Calculated properties

| Compound | Symmetry | Case | Method | Remark | Volume [Å³ per atom] | observed |
|---|---|---|---|---|---|---|
| BeAg2SnTe4 | C2 | - | r²SCAN | - | 30.3 | - |
| Y2O3 | Pbcn, No. 60 | - | r²SCAN | - | 14.1 | Y2O3 (Ia-3): volume = 14.89 Å³/atom (diffraction) |
| SrAg3 | Pmmn, No. 59 | - | MACE-MPA-0 (machine-learned potential) | - | 25.2 | - |
| W8Al | Immm, No. 71 | - | r²SCAN | - | 15.8 | - |
| Mo5Pd | Cmmm, No. 65 | - | SevenNet-0 (machine-learned potential) | - | 15.8 | - |
| AgGaTe2 | P3m1, No. 156 | - | r²SCAN | - | 27.3 | AgGaTe2 (I-42d): volume = 29.51 Å³/atom (diffraction) |
| AgAlSe2O8 | C2/m, No. 12 | at 6 GPa | SevenNet-0+D3(BJ) (machine-learned potential) | - | 11.7 | - |
| Ca2ZrPdO6 | Fm-3m, No. 225 | - | MACE-MPA-0 (machine-learned potential) | - | 13.0 | - |
| Sc4ZrAg | P4/mmm, No. 123 | - | r2SCAN+SOC | - | 23.1 | - |
| LaNi3PtAl6 | Amm2, No. 38 | - | HSE | - | 15.5 | - |
| Ag2YGaGeO6 | C2, No. 5 | at 3 GPa | HSE | - | 13.8 | - |
| NaMg2InSe4 | I-42m, No. 121 | - | PET-MAD-S 1.6+D3(BJ) (machine-learned potential) | - | 27.8 | - |
| WAg2Ni2 | C2/m, No. 12 | - | r²SCAN | - | 14.2 | - |
| Co3Ga2Al | I4/mmm | I4/mmm order with 56% unlike pairs | SevenNet-0 (machine-learned potential) | - | 11.9 | - |
| Mg2TiSiN4 | Pm, No. 6 | - | SevenNet-l3i5 (machine-learned potential) | - | 11.7 | - |
| CaZnV2O7 | C2, No. 5 | - | r2SCAN+D3(BJ)-ATM | - | 13.0 | - |
| V6NiP | P-3, No. 147 | - | GGA-PBEsol | - | 12.1 | - |
| HfNb2Ta6C6 | Immm, No. 71 | - | GGA-PBEsol | - | 13.0 | - |
| Ta2PdS6 | C2/m | +0.75% biaxial strain in the (001) plane | rVV10 | - | 20.3 | unstrained Ta2PdS6 (C2/m): volume = 19.25 Å³/atom (diffraction) |
| C5H6N4O | P21, No. 4 | - | rVV10 | doubtful: the cell isn't fully relaxed | 8.9 | volume = 9.37 Å³/atom (295 K, diffraction) |
| ZnAlPSe | R3m, No. 160 | - | WC | - | 21.7 | - |
| PbCdSn2Te4 | P2/m, No. 10 | - | LDA | - | 29.6 | - |
| MoPd2Ag | P4/mmm | at 16 GPa | PET-OMat-S (machine-learned potential) | - | 14.9 | - |
| Ag4WO5 | I4/m, No. 87 | -2% equibiaxial strain in (001) | GGA-PBEsol | - | 12.9 | - |
| Mg3Hg3Se4Te2 | P3m1, No. 156 | at 3 GPa | SG4 | - | 27.8 | - |
| Hg3Cd5S7Se | P3m1, No. 156 | - | HSE | - | 26.2 | - |
| NbMo8 | I4/mmm, No. 139 | - | r²SCAN | - | 15.9 | - |
| In4BPAs4 | Imm2, No. 44 | - | GGA-PBEsol | - | 24.3 | - |
| Zr2OsSi2 | C2/m | - | HSE03 | - | 16.9 | - |
| NaLiMgZrSe4 | P2/m, No. 10 | uniaxially strained by -1.5% along [100] | HSE | - | 21.7 | - |
| Mg7FeO8 | P4/mmm, No. 123 | - | SevenNet-l3i5 (machine-learned potential) | - | 9.8 | - |
| NbC | P-6m2, No. 187 | uniaxially strained by +1.6% along [0001] | r²SCAN | - | 11.7 | unstrained NbC (Fm-3m): volume = 11.16 Å³/atom (diffraction) |